Within r²SCAN, Pt8Sn (I4/mmm) (remark: without LO-TO splitting) is found to have a highest zone-center phonon frequency of 175 cm-1.
Within vdW-DF2, indium mononitride (-2.4% [11-20] uniaxial strain) (remark: without LO-TO splitting) is found to have a highest zone-center phonon frequency of 511 cm-1. As measured, InN (F-43m) has a highest zone-centre phonon of 457 cm⁻¹ (film, Raman scattering).
MgLu2SiO6 (I4/m) was studied in PBEsol (remark: without LO-TO splitting), where its highest zone-center phonon frequency equals 813 cm-1.
tetragonal GaInCa2N2 (P4mm) was studied in PET-OMat-S (machine-learned potential) (remark: without LO-TO splitting), where its highest zone-center phonon frequency equals 669 cm-1.
L12 PtPd3 (Pm-3m) (-3% biaxial strain in the (001) plane) was studied in PET-OMat-S (machine-learned potential) (remark: without LO-TO splitting), where its highest zone-center phonon frequency equals 222 cm-1.
ScGe2SbSe5 (Cm) was studied in PBEsol (remark: without LO-TO splitting), where its highest zone-center phonon frequency equals 234 cm-1.
Within PBEsol, chalcopyrite zinc germanium diarsenide (-1% [100] uniaxial strain) (remark: without LO-TO splitting) is found to have a highest zone-center phonon frequency of 269 cm-1. Experiment gives unstrained ZnGeAs2 (I-42d) a highest zone-centre phonon of 276 cm⁻¹ (room-temperature micro-Raman).
Within GAM, orthorhombic Ag2NaCl3 (Immm) (remark: without LO-TO splitting) is found to have a highest zone-center phonon frequency of 234 cm-1.
Within PBEsol, rhombohedral ZnCuIrSr (R3m) (remark: without LO-TO splitting) is found to have a highest zone-center phonon frequency of 246 cm-1.
Within rigid-ion Morse (force field), cubic SnMg4GeO8 (F-43m) (remark: without LO-TO splitting) is found to have a highest zone-center phonon frequency of 868 cm-1.
tetragonal BiZr2 (I4/mmm) was studied in HSE06 (remark: without LO-TO splitting), where its highest zone-center phonon frequency equals 264 cm-1.
Within EAM (force field), L11 PdPt (remark: without LO-TO splitting) is found to have a highest zone-center phonon frequency of 197 cm-1.
Within r²SCAN, rhombohedral ZnHg6S2Se5 (R3m) ([0001]–[1-100] shear strain: +3.38%) (remark: without LO-TO splitting) is found to have a highest zone-center phonon frequency of 259 cm-1.
Within PBEsol, tetragonal AgZrBa (P4/nmm) (remark: without LO-TO splitting) is found to have a highest zone-center phonon frequency of 153 cm-1.
tetragonal RbFr2H3 (I4/mmm) (under biaxial strain of -3% in the (100) plane) was studied in SG4 (remark: without LO-TO splitting), where its highest zone-center phonon frequency equals 676 cm-1.
Within r²SCAN, monoclinic CdSbP (C2) (+1% [100] uniaxial strain) (remark: without LO-TO splitting) is found to have a highest zone-center phonon frequency of 419 cm-1.